{"formula": "Co5 Fe2", "sg": "C2/m, No. 12", "xc": "r²SCAN+DMFT at 600 K with a fixed double counting, paramagnetic", "PM-state E_gap (DMFT) [eV]": 0.0, "largest DMFT instantaneous local moment m_inst along the spin quantisation axis [μ_B]": 2.59, "largest persistent on-site moment along one axis in the paramagnetic DMFT solution [μ_B]": 2.26}
{"formula": "Ge1 Mn2", "sg": "P63/mmc, No. 194", "xc": "r²SCAN+DMFT at 600 K with a fixed double counting, paramagnetic", "PM-state E_gap (DMFT) [eV]": 0.0, "largest DMFT instantaneous local moment m_inst along the spin quantisation axis [μ_B]": 3.51, "largest persistent on-site moment along one axis in the paramagnetic DMFT solution [μ_B]": 3.29}
{"formula": "B2 Fe5", "sg": "C2/c, No. 15", "case": "double counting: fixed, bands: pbesol, kelvin: 600", "xc": "PBEsol+DMFT at 600 K with a fixed double counting, paramagnetic", "PM-state E_gap (DMFT) [eV]": 0.0, "m*/m_band (DMFT)": 2.71, "Sommerfeld coefficient γ per formula unit from DMFT [mJ/(mol K²)]": 100.7, "DMFT local moment m_loc on long timescales [μ_B]": 1.39, "instantaneous local moment (DFT+DMFT) [μ_B]": 2.183}
{"formula": "C3 Cr2 Nb2", "sg": "P4/mmm, No. 123", "case": "double counting: fixed, bands: pbesol, kelvin: 600", "xc": "PBEsol+DMFT at 600 K with a fixed double counting, paramagnetic", "PM-state E_gap (DMFT) [eV]": 0.0, "m*/m_band (DMFT)": 1.68, "Sommerfeld coefficient γ per formula unit from DMFT [mJ/(mol K²)]": 19.2, "largest persistent on-site moment along one axis in the paramagnetic DMFT solution [μ_B]": 0.78, "largest DMFT instantaneous local moment m_inst along the spin quantisation axis [μ_B]": 2.188}
{"formula": "Co1 In2 La6", "sg": "P-62m, No. 189", "case": "double counting: fixed, bands: r2scan, kelvin: 600", "xc": "r²SCAN+DMFT at 600 K with a fixed double counting, paramagnetic", "PM-state E_gap (DMFT) [eV]": 0.0}
{"formula": "Fe4 Mn1", "sg": "Fmmm, No. 69", "xc": "PBEsol+DMFT at 600 K with a fixed double counting, paramagnetic", "PM-state E_gap (DMFT) [eV]": 0.0, "largest DMFT instantaneous local moment m_inst along the spin quantisation axis [μ_B]": 3.16, "largest persistent on-site moment along one axis in the paramagnetic DMFT solution [μ_B]": 2.74}
{"formula": "As2 La1 Ni1", "sg": "I-4m2, No. 119", "xc": "r²SCAN+DMFT at 600 K with a fixed double counting, paramagnetic", "PM-state E_gap (DMFT) [eV]": 0.0, "m*/m_band (DMFT)": 1.13, "Sommerfeld coefficient γ per formula unit from DMFT [mJ/(mol K²)]": 4.0, "largest DMFT instantaneous local moment m_inst along the spin quantisation axis [μ_B]": 0.99, "largest persistent on-site moment along one axis in the paramagnetic DMFT solution [μ_B]": 0.05}
{"formula": "TiMo3Mn2B4", "sg": "Amm2", "case": "j: 0.55, double counting: fixed, bands: pbesol, kelvin: 600", "xc": "PBEsol+DMFT at 600 K with J = 0.55 eV and a fixed double counting, paramagnetic", "PM-state E_gap (DMFT) [eV]": 0.0, "m*/m_band (DMFT)": 1.72, "Sommerfeld coefficient γ per formula unit from DMFT [mJ/(mol K²)]": 46.0, "largest persistent on-site moment along one axis in the paramagnetic DMFT solution [μ_B]": 0.89, "largest DMFT instantaneous local moment m_inst along the spin quantisation axis [μ_B]": 2.00}
{"formula": "SrLaNiRuO6", "sg": "Pc", "case": "double counting: fixed, bands: pbesol, kelvin: 600", "xc": "PBEsol+DMFT at 600 K with a fixed double counting, paramagnetic", "PM-state E_gap (DMFT) [eV]": 0.6, "largest persistent on-site moment along one axis in the paramagnetic DMFT solution [μ_B]": 2.16, "largest DMFT instantaneous local moment m_inst along the spin quantisation axis [μ_B]": 2.53}
{"formula": "Al1 Co2 Gd2", "sg": "Immm, No. 71", "xc": "r²SCAN+DMFT at 600 K with a fixed double counting, paramagnetic", "PM-state E_gap (DMFT) [eV]": 0.0, "m*/m_band (DMFT)": 1.26, "Sommerfeld coefficient γ per formula unit from DMFT [mJ/(mol K²)]": 11.5, "instantaneous local moment (DFT+DMFT) [μ_B]": 1.411, "DMFT local moment m_loc on long timescales [μ_B]": 0.16}
{"formula": "Ti1 W7", "sg": "Im-3m, No. 229", "xc": "PBEsol+DMFT at 600 K with a fixed double counting, paramagnetic", "PM-state E_gap (DMFT) [eV]": 0.0, "m*/m_band (DMFT)": 1.01, "Sommerfeld coefficient γ per formula unit from DMFT [mJ/(mol K²)]": 6.1, "instantaneous local moment (DFT+DMFT) [μ_B]": 1.58, "DMFT local moment m_loc on long timescales [μ_B]": 0.03}
{"formula": "B2 Fe1 Ir5 Sc2", "sg": "P4/mbm, No. 127", "xc": "r²SCAN+DMFT at 600 K with a fixed double counting, paramagnetic", "PM-state E_gap (DMFT) [eV]": 0.0, "largest DMFT instantaneous local moment m_inst along the spin quantisation axis [μ_B]": 2.81, "largest persistent on-site moment along one axis in the paramagnetic DMFT solution [μ_B]": 2.60}
{"formula": "Sc2 Si4 Ti3", "sg": "P21/c, No. 14", "xc": "r²SCAN+DMFT at 600 K with a fixed double counting, paramagnetic", "PM-state E_gap (DMFT) [eV]": 0.0, "m*/m_band (DMFT)": 1.10, "Sommerfeld coefficient γ per formula unit from DMFT [mJ/(mol K²)]": 17.2, "largest DMFT instantaneous local moment m_inst along the spin quantisation axis [μ_B]": 1.63, "largest persistent on-site moment along one axis in the paramagnetic DMFT solution [μ_B]": 0.20}
{"formula": "Fe1 Ga1 Ge1", "sg": "Fddd, No. 70", "xc": "r²SCAN+DMFT at 600 K with a fixed double counting, paramagnetic", "PM-state E_gap (DMFT) [eV]": 0.0, "largest DMFT instantaneous local moment m_inst along the spin quantisation axis [μ_B]": 1.90, "DMFT local moment m_loc on long timescales [μ_B]": 0.90}
{"formula": "Ge1 Si1 Ti1", "sg": "Cmcm, No. 63", "xc": "PBEsol+DMFT at 600 K with a fixed double counting, paramagnetic", "PM-state E_gap (DMFT) [eV]": 0.0, "m*/m_band (DMFT)": 1.10, "Sommerfeld coefficient γ per formula unit from DMFT [mJ/(mol K²)]": 2.0, "largest DMFT instantaneous local moment m_inst along the spin quantisation axis [μ_B]": 1.64, "largest persistent on-site moment along one axis in the paramagnetic DMFT solution [μ_B]": 0.10}
{"formula": "Mn2 N1 Zn1", "sg": "Cmcm, No. 63", "case": "double counting: fixed, bands: pbesol, kelvin: 600", "xc": "PBEsol+DMFT at 600 K with a fixed double counting, paramagnetic", "PM-state E_gap (DMFT) [eV]": 0.0, "DMFT local moment m_loc on long timescales [μ_B]": 2.94, "largest DMFT instantaneous local moment m_inst along the spin quantisation axis [μ_B]": 3.29}
{"formula": "orthorhombic MnCoSi", "sg": "Pnma", "xc": "r²SCAN+DMFT at 600 K with a fixed double counting, paramagnetic", "PM-state E_gap (DMFT) [eV]": 0.0, "largest DMFT instantaneous local moment m_inst along the spin quantisation axis [μ_B]": 2.98, "largest persistent on-site moment along one axis in the paramagnetic DMFT solution [μ_B]": 2.54}
{"formula": "La12Ni6Ga", "sg": "Im-3", "xc": "PBEsol+DMFT at 600 K with a fixed double counting, paramagnetic", "PM-state E_gap (DMFT) [eV]": 0.0, "m*/m_band (DMFT)": 1.00, "Sommerfeld coefficient γ per formula unit from DMFT [mJ/(mol K²)]": 61.0, "largest DMFT instantaneous local moment m_inst along the spin quantisation axis [μ_B]": 1.00, "largest persistent on-site moment along one axis in the paramagnetic DMFT solution [μ_B]": 0.00}
{"formula": "Al1 Fe2 Re1", "sg": "P4/mmm, No. 123", "case": "j: 0.41, double counting: fixed, bands: pbesol, kelvin: 600", "xc": "PBEsol+DMFT at 600 K with J = 0.41 eV and a fixed double counting, paramagnetic", "PM-state E_gap (DMFT) [eV]": 0.0, "m*/m_band (DMFT)": 1.61, "Sommerfeld coefficient γ per formula unit from DMFT [mJ/(mol K²)]": 25.7, "largest persistent on-site moment along one axis in the paramagnetic DMFT solution [μ_B]": 0.50, "largest DMFT instantaneous local moment m_inst along the spin quantisation axis [μ_B]": 1.66}
{"formula": "Ti2GaN", "sg": "P63/mmc", "xc": "r²SCAN+DMFT at 600 K with a fixed double counting, paramagnetic", "PM-state E_gap (DMFT) [eV]": 0.0, "m*/m_band (DMFT)": 1.20, "Sommerfeld coefficient γ per formula unit from DMFT [mJ/(mol K²)]": 4.7, "largest DMFT instantaneous local moment m_inst along the spin quantisation axis [μ_B]": 1.53, "largest persistent on-site moment along one axis in the paramagnetic DMFT solution [μ_B]": 0.10}
{"formula": "V8Co", "sg": "R-3", "case": "double counting: fixed, bands: pbesol, kelvin: 600", "xc": "PBEsol+DMFT at 600 K with a fixed double counting, paramagnetic", "PM-state E_gap (DMFT) [eV]": 0.0, "m*/m_band (DMFT)": 1.28, "Sommerfeld coefficient γ per formula unit from DMFT [mJ/(mol K²)]": 30.7, "largest persistent on-site moment along one axis in the paramagnetic DMFT solution [μ_B]": 0.25, "largest DMFT instantaneous local moment m_inst along the spin quantisation axis [μ_B]": 1.89}
{"formula": "Au2 Ti1", "sg": "I4/mmm, No. 139", "case": "double counting: fixed, kelvin: 600", "xc": "r²SCAN+DMFT at 600 K with a fixed double counting, paramagnetic", "PM-state E_gap (DMFT) [eV]": 0.0, "m*/m_band (DMFT)": 1.43}
{"formula": "Ir1 Ni4", "sg": "I4/m, No. 87", "xc": "PBEsol+DMFT at 600 K with a fixed double counting, paramagnetic", "PM-state E_gap (DMFT) [eV]": 0.0, "m*/m_band (DMFT)": 1.50, "Sommerfeld coefficient γ per formula unit from DMFT [mJ/(mol K²)]": 35.5, "largest DMFT instantaneous local moment m_inst along the spin quantisation axis [μ_B]": 1.06, "largest persistent on-site moment along one axis in the paramagnetic DMFT solution [μ_B]": 0.18}
{"formula": "Fe4 Pt1", "sg": "I4/m, No. 87", "case": "double counting: fixed, kelvin: 600", "xc": "r²SCAN+DMFT at 600 K with a fixed double counting, paramagnetic", "PM-state E_gap (DMFT) [eV]": 0.0}
{"formula": "kagome iron monostannide", "case": "double counting: following, bands: r2scan, kelvin: 600", "xc": "r²SCAN+DMFT at 600 K, paramagnetic", "PM-state E_gap (DMFT) [eV]": 0.0, "largest persistent on-site moment along one axis in the paramagnetic DMFT solution [μ_B]": 1.66, "largest DMFT instantaneous local moment m_inst along the spin quantisation axis [μ_B]": 2.28, "experimental value": "FeSn (P6/mmm): band gap = 0 eV (metallic, no gap)"}
{"formula": "β-FeB", "sg": "Pnma", "xc": "r²SCAN+DMFT at 600 K with a fixed double counting, paramagnetic", "PM-state E_gap (DMFT) [eV]": 0.0, "experimental value": "band gap = 0 eV (a metal, no gap)"}
{"formula": "Ni2 P4 Sr1", "sg": "Fddd, No. 70", "case": "u: 8.5, double counting: fixed, bands: pbesol, kelvin: 600", "xc": "PBEsol+DMFT at 600 K with U = 8.5 eV and a fixed double counting, paramagnetic", "PM-state E_gap (DMFT) [eV]": 0.0, "m*/m_band (DMFT)": 1.18, "Sommerfeld coefficient γ per formula unit from DMFT [mJ/(mol K²)]": 6.8, "largest persistent on-site moment along one axis in the paramagnetic DMFT solution [μ_B]": 0.07, "largest DMFT instantaneous local moment m_inst along the spin quantisation axis [μ_B]": 0.97}
{"formula": "Ge8 Ni1 Th4", "sg": "Pmm2, No. 25", "xc": "PBEsol+DMFT at 600 K with a fixed double counting, paramagnetic", "PM-state E_gap (DMFT) [eV]": 0.0, "m*/m_band (DMFT)": 1.02, "Sommerfeld coefficient γ per formula unit from DMFT [mJ/(mol K²)]": 8.8, "instantaneous local moment (DFT+DMFT) [μ_B]": 1.001, "DMFT local moment m_loc on long timescales [μ_B]": 0.02}
{"formula": "C1 N1 Ti4", "sg": "P21/c, No. 14", "xc": "r²SCAN+DMFT at 600 K with a fixed double counting, paramagnetic", "PM-state E_gap (DMFT) [eV]": 0.0, "m*/m_band (DMFT)": 1.15, "Sommerfeld coefficient γ per formula unit from DMFT [mJ/(mol K²)]": 8.7, "largest DMFT instantaneous local moment m_inst along the spin quantisation axis [μ_B]": 1.56, "largest persistent on-site moment along one axis in the paramagnetic DMFT solution [μ_B]": 0.08}
{"formula": "Ni2 Y1", "sg": "Fd-3m, No. 227", "xc": "r²SCAN+DMFT at 600 K with a fixed double counting, paramagnetic", "PM-state E_gap (DMFT) [eV]": 0.0, "m*/m_band (DMFT)": 1.18, "Sommerfeld coefficient γ per formula unit from DMFT [mJ/(mol K²)]": 2.7, "largest DMFT instantaneous local moment m_inst along the spin quantisation axis [μ_B]": 1.00, "largest persistent on-site moment along one axis in the paramagnetic DMFT solution [μ_B]": 0.02}
{"formula": "Al4 Co1 Gd1", "sg": "Cmcm, No. 63", "case": "double counting: fixed, bands: r2scan, kelvin: 600", "xc": "r²SCAN+DMFT at 600 K with a fixed double counting, paramagnetic", "PM-state E_gap (DMFT) [eV]": 0.0, "m*/m_band (DMFT)": 1.09, "Sommerfeld coefficient γ per formula unit from DMFT [mJ/(mol K²)]": 5.2, "largest persistent on-site moment along one axis in the paramagnetic DMFT solution [μ_B]": 0.07, "largest DMFT instantaneous local moment m_inst along the spin quantisation axis [μ_B]": 1.27}
{"formula": "Cr1 Nb1 V1", "sg": "Imma, No. 74", "xc": "r²SCAN+DMFT at 600 K with a fixed double counting, paramagnetic", "PM-state E_gap (DMFT) [eV]": 0.0, "m*/m_band (DMFT)": 1.18, "Sommerfeld coefficient γ per formula unit from DMFT [mJ/(mol K²)]": 3.8, "largest DMFT instantaneous local moment m_inst along the spin quantisation axis [μ_B]": 1.95, "largest persistent on-site moment along one axis in the paramagnetic DMFT solution [μ_B]": 0.08}